First-principles data

Task: estimate the r2SCAN+D3(BJ) result for InBN2 in R3.
Answer: crystallographic density Dx 5.214 g/cm^3, mean nearest-neighbour distance 1.629 Å, cell parameter a 5.110 Å, unit cell dimension c 19.47 Å and average of the 3 shortest interatomic distances from the In site 2.064 Å

Q: What does rev-vdW-DF2 give for CaSnCl4 in P4/nmm (at 1 GPa)?
A: The cell parameter a is 5.266 Å, the unit cell dimension c is 10.62 Å, the crystallographic density Dx is 3.389 g/cm^3, the mean nearest-neighbour distance is 2.739 Å, the minimum distance from Ca to its nearest neighbors is 2.878 Å and the longest Ca bond length in the first coordination shell is 2.938 Å.

Q: What does r2SCAN+D3(BJ) give for La3Pb in Pm-3m?
A: The E_f is -0.49 eV atom⁻¹.

Q: What does PBEsol give for hcp Co in P6_3/mmc (at 15 GPa)?
A: The atomic volume is 9.8 Å3/atom.
As measured, Co (P63/mmc) at ambient pressure has a volume of 11.07 Å³/atom (diffraction).

Task: estimate the PBEsol result for CaZrNi4Ge4 in C2/m (+1% biaxial strain in the (100) plane).
Answer: longest Ge bond length in the first coordination shell 2.461 Å and strain perpendicular to the (100) plane -1.138 %

Task: estimate the r2SCAN result for LaMnO3 in Pnma (-0.8% biaxial strain in the (001) plane).
Answer: DOS near EF (about ±0.4 eV) 0.113 states/eV per atom, spin polarization near the Fermi level 99.82 %, maximum spin magnetic moment on a single atom 3.756 μB, strain-induced change in total energy 1.418 meV/atom and mean in-plane stress σ∥ (positive = tensile) -1.919 GPa
Experimentally, unstrained LaMnO3 (orthorhombic, Pnma) has an ordered moment of 3.87 μB (for Mn).

Task: estimate the r2SCAN result for Ag3CuPd2Sn2 in Amm2 (on the lattice of Ag3CuNi2Sn2) (remark: doubtful).
Answer: DOS near EF (about ±0.2 eV) 0.303 states/eV per atom

Q: What does PBEsol give for CaMoO3 in Cmcm (-3% biaxial strain in the (001) plane)?
A: The cell parameter a is 2.825 Å, the b-axis length is 9.932 Å, the unit cell dimension c is 7.522 Å, the crystallographic density Dx is 5.791 g/cm^3, the mean nearest-neighbour distance is 2.062 Å and the minimum distance from Ca to its nearest neighbors is 2.326 Å.
In the lab, unstrained CaMoO3 (perovskite type, Pnma) shows a density of 5.171 g/cm³ (X-ray cell volume).

Task: estimate the PET-OMat-S (machine-learned potential) result for ordered Hf0.8Zr0.2C in I4/mmm.
Answer: atomic volume 12.6 Å3/atom

Q: What does PBEsol give for B1 LiCl (+2.4% biaxial strain in the (110) plane)?
A: The calculated Eg is 6.05 eV.
In experiments on unstrained LiCl (NaCl structure, Fm-3m), the band gap is 9.4 eV.

Q: What does LDA give for Ti4CoNi3Si4 in Pm?
A: The atomic volume is 12.4 Å3/atom.

Task: estimate the LDA result for Ge4SnC3 in P3m1 (+0.5% biaxial strain in the (0001) plane).
Answer: DOS near EF (about ±0.2 eV) 0.156 states/eV per atom, strain-induced change in total energy 0.633 meV/atom and mean in-plane stress σ∥ (positive = tensile) 1.460 GPa

Task: estimate the PBE result for Zr3N2 in R-3c (-1.5% biaxial strain in the (10-10) plane, other dimensions held).
Answer: DOS near EF (about ±0.2 eV) 0.403 states/eV per atom

Task: estimate the rev-vdW-DF2 result for VW3S2Se6 in Pm (remark: doubtful: it includes the strain energy of another functional's geometry).
Answer: E_f -0.67 eV atom⁻¹

Q: What does PBE+U give for LiMn2Ge3O9 in P-1?
A: The maximum spin magnetic moment on a single atom is 4.620 μB.

Task: estimate the GFN1-xTB (tight binding) result for ordered GaP0.75As0.25 in Cm (+1.5% uniaxial strain along [010]).
Answer: strain-induced change in total energy 1.455 meV/atom and uniaxial stress (+ tensile, − compressive) 1.368 GPa

Q: What does PBEsol give for CuPt-ordered In2SbAs in R3m?
A: The atomic volume is 31.4 Å3/atom.

Q: What does LDA give for trigonal GeSb4Te7 (+1% uniaxial strain along [0001])?
A: The strain-induced change in total energy is 0.377 meV/atom and the uniaxial stress (+ tensile, − compressive) is 0.407 GPa.

Q: What does GFN1-xTB (tight binding) give for WMoS4 in R3m (-2.4% biaxial strain in the (0001) plane) (remark: doubtful: it relaxed to a cell whose proportions differ from the given one's by over 8%)?
A: The atomic volume is 16.5 Å3/atom.

Task: estimate the PBEsol result for Mn3Al in I4/mmm.
Answer: E_f -0.10 eV atom⁻¹

Q: What does PBEsol give for a sheet of WVS2Te2?
A: The magnetization M is 0.04 μB/atom.

Task: estimate the PBE result for Sc2YN3 in P-3m1.
Answer: E_f -1.81 eV atom⁻¹

Task: estimate the rev-vdW-DF2 result for PbZnTe2 in Pmn2_1.
Answer: atomic volume 33.6 Å3/atom

Q: What does HSE06@PBE give for ordered Hf0.25Zr0.75Se2 in I-42m?
A: The calculated Eg^dir is 1.685 eV.

Q: What does LAK give for HfPtTe4 in P2/m (remark: doubtful: it includes the strain energy of another functional's geometry)?
A: The E_f is -0.52 eV atom⁻¹.

Task: estimate the PBE+D3(BJ) result for ZrSn3S8 in C2/m (+1% uniaxial strain along [010]).
Answer: calculated Eg^dir 0.588 eV

Task: estimate the r2SCAN result for Zr2Ti2Hf3Si5 in C2 (at 3 GPa).
Answer: longest Si bond length in the first coordination shell 3.600 Å and volumetric strain -2.252 %

Task: estimate the PBEsol result for Ti2WAl5 in Pmm2.
Answer: DOS near EF (about ±0.2 eV) 0.580 states/eV per atom

Q: What does HSE06 give for WMoO6 in P21?
A: The calculated Eg^dir is 2.352 eV.

Task: estimate the PET-OMat-S (machine-learned potential) result for Li18Sn5Si3 in P3m1.
Answer: C44 17.57 GPa, Poisson's ratio from the Hill-averaged bulk and shear moduli 0.229, polycrystalline longitudinal sound velocity 4.552 km s⁻¹, polycrystalline transverse sound velocity 2.698 km s⁻¹ and Debye temperature from elastic constants 342.8 K

Q: What does PBEsol give for Ta2CrV2N5 in P3m1 (+0.5% uniaxial strain along [0001])?
A: The cell parameter a is 2.812 Å, the unit cell dimension c is 13.58 Å, the crystallographic density Dx is 10.46 g/cm^3, the mean nearest-neighbour distance is 2.091 Å, the minimum distance from N to its nearest neighbors is 2.051 Å and the longest N bond length in the first coordination shell is 2.192 Å.

Task: estimate the TASK result for ordered Sn0.5Si0.25Ge0.25O2 in Pmmm.
Answer: calculated Eg^dir 2.574 eV